{"formula": "monoclinic LaNi₂Sn₂", "sg": "P2₁/m, No. 11", "case": "spin-paired calculation", "xc": "r²SCAN", "volume [Å³/atom]": 20}
{"formula": "hexagonal beryllium metaphosphate", "sg": "P6₂22, No. 180", "xc": "r2SCAN+rVV10", "volume [Å³/atom]": 23, "experiment": "BeP2O6 (P21/c): volume 11.51 Å³/atom (diffraction)"}
{"formula": "collapsed tetragonal Ca122", "sg": "I4/mmm, No. 139", "case": "spin-paired calculation", "xc": "r²SCAN", "volume [Å³/atom]": 16}
{"formula": "PON", "sg": "Fmm2", "xc": "r2SCAN+rVV10", "volume [Å³/atom]": 15}
{"formula": "tetragonal strontium stannate", "sg": "I4/mcm, No. 140", "xc": "r2SCANh", "volume [Å³/atom]": 13, "experiment": "SrSnO3 (Pnma): volume 13.07 Å³/atom (diffraction)"}
{"formula": "trigonal ZrTa₂Te₆", "sg": "P-31m, No. 162", "xc": "r2SCAN+D4", "volume [Å³/atom]": 29}
{"formula": "rhombohedral Ag₃Pd₃O₈", "sg": "R-3m, No. 166", "xc": "r²SCAN", "volume [Å³/atom]": 12}
{"formula": "Cs7Cu2Bi3", "sg": "R-3m", "xc": "r²SCAN", "volume [Å³/atom]": 46}
{"formula": "orthorhombic indium(III) antimonide", "sg": "Pmma, No. 51", "xc": "r²SCAN", "volume [Å³/atom]": 28, "experiment": "InSb (F-43m): volume 34.12 Å³/atom (diffraction)"}
{"formula": "NbIn2", "sg": "P4/nmm", "xc": "r²SCAN", "volume [Å³/atom]": 23}
{"formula": "hexagonal LiSc₂Re₃", "sg": "P6₃/mmc, No. 194", "xc": "r²SCAN", "volume [Å³/atom]": 17}
{"formula": "LiMnTe2", "sg": "P3m1", "xc": "PBE", "volume [Å³/atom]": 30}
{"formula": "trigonal CoMn₂F₆", "sg": "P-31m, No. 162", "xc": "r²SCAN", "volume [Å³/atom]": 12}
{"formula": "orthorhombic La₃AlO₆", "sg": "Cmc2₁, No. 36", "xc": "HSE06", "volume [Å³/atom]": 15}
{"formula": "tetragonal MoO(PO₄)", "sg": "P4/n, No. 85", "xc": "r²SCAN", "volume [Å³/atom]": 12, "experiment": "MoO(PO4) (Cc): volume 12.23 Å³/atom (300 K, diffraction)"}
{"formula": "triclinic Mn₄AsCl₅", "sg": "P-1, No. 2", "xc": "r2SCAN+U+rVV10", "volume [Å³/atom]": 22}